Calculated properties

orthorhombic-I zirconium(IV) oxide
functional: evGW@r2SCAN
calculated smallest direct gap: 5.828 eV
expt.: ZrO2 (monoclinic, P21/c): smallest direct gap = 5.3 eV (electron energy loss spectroscopy)

HfPd2Se6 (C2/m), +2% biaxial strain in the (010) plane
functional: hybrid DFT (HSE06)
calculated smallest direct gap: 1.105 eV

tetragonal BaSrCl4 (No. 123)
functional: hybrid DFT (HSE06)
calculated smallest direct gap: 6.485 eV
shear modulus (Hill average): 12.92 GPa
Young's modulus (Hill average): 34.27 GPa
elastic constant C11: 49.25 GPa
elastic constant C12: 29.53 GPa
elastic constant C13: 18.99 GPa

SnH4 (C2/c)
functional: HSE06+D3(BJ)
calculated smallest direct gap: 6.441 eV

Cd5ZnSTe5 (Pmm2)
functional: evGW0@r2SCAN
calculated smallest direct gap: 1.669 eV
median energy of the optical transitions: 5.410 eV

ScInPbCl6 (P312), on the lattice of ScInPbBr6
functional: DFT (r2SCAN)
calculated smallest direct gap: 3.831 eV

rhombohedral GeI3 (No. 148)
functional: r2SCAN+D3(BJ)
calculated smallest direct gap: 2.218 eV

monoclinic LiAuH2S2 (No. 6)
functional: HSE06@PBE
calculated smallest direct gap: 1.665 eV